Crystal, Space group, System, Method, Result, measured
MgCN2, "R-3m, rhombohedral", -1.2% equibiaxial strain in (0001), r2SCAN, unit cell dimension a 3.216 Å; cell length c 14.18 Å; crystallographic density Dx 2.523 g/cc; mean nearest-neighbour distance 1.463 Å; minimum first-shell distance around N 1.225 Å; largest N–ligand distance in the first coordination shell 1.225 Å, "unstrained MgCN2 (R-3m): a = 3.273, c = 14.128 Å (powder X-ray diffraction)"
rock-salt LaS, "Fm-3m, cubic", -, PBEsol, unit cell dimension a 5.806 Å; crystallographic density Dx 5.803 g/cc; mean nearest-neighbour distance 2.903 Å, "a = 5.854 Å, density = 5.75 g/cm³ (293 K)"
Ta2NbN3, "P-62m, hexagonal", -, PBEsol, unit cell dimension a 5.184 Å; cell length c 2.890 Å; crystallographic density Dx 12.27 g/cc; mean nearest-neighbour distance 2.083 Å, -
rock-salt ScS, "Fm-3m, cubic", 7.5 GPa, PBEsol, unit cell dimension a 5.044 Å; crystallographic density Dx 3.987 g/cc; mean nearest-neighbour distance 2.522 Å; minimum first-shell distance around S 2.522 Å; largest S–ligand distance in the first coordination shell 2.522 Å; relative change in volume ΔV/V0 -5.794 %, "ScS (NaCl type, Fm-3m) at ambient pressure: a = 5.19 Å (298 K), density = 3.66 g/cm³ (298 K)"
rhombohedral Sb, R-3m, -, PBEsol, unit cell dimension a 4.320 Å; cell length c 11.07 Å; crystallographic density Dx 6.782 g/cc; mean nearest-neighbour distance 2.926 Å; minimum first-shell distance around Sb 2.926 Å; largest Sb–ligand distance in the first coordination shell 3.299 Å, "a = 4.3, c = 11.24 Å (A7, hexagonal axes), density = 6.691 g/cm³ (at STP)"
Be, P63/mmc, -, PBEsol, unit cell dimension a 2.259 Å; cell length c 3.548 Å; crystallographic density Dx 1.909 g/cc; mean nearest-neighbour distance 2.202 Å, "a = 2.286, c = 3.587 Å (hcp, single crystal, 293 K, 99.0% Be, X-ray diffraction), density = 1.848 g/cm³ (hex)"
NaN3, "R-3m, rhombohedral", -0.8% equibiaxial strain in (0001), r2SCAN, unit cell dimension a 3.558 Å; cell length c 15.32 Å; crystallographic density Dx 1.927 g/cc; mean nearest-neighbour distance 1.502 Å; minimum first-shell distance around Na 2.472 Å; largest Na–ligand distance in the first coordination shell 2.472 Å, "unstrained NaN3 (F5_1 type, R-3m): a = 3.64, c = 15.2 Å; unstrained NaN3 (hexagonal, R-3m): density = 1.846 g/cm³ (293 K)"
bcc Ta, -, -, PBEsol, unit cell dimension a 3.283 Å; crystallographic density Dx 16.98 g/cc; mean nearest-neighbour distance 2.843 Å; minimum first-shell distance around Ta 2.843 Å; largest Ta–ligand distance in the first coordination shell 2.843 Å, "a = 3.3 Å (bcc, bulk), density = 16.6 g/cm³ (cubic)"
B2NP, "Amm2, orthorhombic", -1.5% [100] uniaxial strain, PBE+D3(BJ), unit cell dimension a 2.828 Å; b 3.264 Å; cell length c 8.978 Å; crystallographic density Dx 2.669 g/cc; mean nearest-neighbour distance 1.553 Å; minimum first-shell distance around P 1.835 Å, -
NiAs-type ScTe, -, +2.4% [0001] uniaxial strain, PBEsol, unit cell dimension a 3.999 Å; cell length c 7.106 Å; crystallographic density Dx 5.823 g/cc; mean nearest-neighbour distance 2.913 Å; minimum first-shell distance around Te 2.913 Å; largest Te–ligand distance in the first coordination shell 2.913 Å, "unstrained ScTe (NiAs type, P63/mmc): a = 4.12, c = 6.748 Å; unstrained ScTe (hexagonal, P63/mmc): density = 5.65 g/cm³ (298 K)"
RbO3Br, "R3m, rhombohedral", -, r2SCAN, unit cell dimension a 6.198 Å; cell length c 8.062 Å; crystallographic density Dx 3.963 g/cc; mean nearest-neighbour distance 1.950 Å; average distance from Rb to its 9 nearest neighbors 3.112 Å, "a = 6.2, c = 8.12 Å (G0_7 type)"
Pd, "Fm-3m, cubic", 4 GPa, PBEsol, unit cell dimension a 3.851 Å; crystallographic density Dx 12.38 g/cc; mean nearest-neighbour distance 2.723 Å; minimum first-shell distance around Pd 2.723 Å; largest Pd–ligand distance in the first coordination shell 2.723 Å; relative change in volume ΔV/V0 -1.844 %, "Pd (Fm-3m) at ambient pressure: density = 12.02 g/cm³ (wrought metal); Pd (fcc, Fm-3m) at ambient pressure: a = 3.89 Å (298 K)"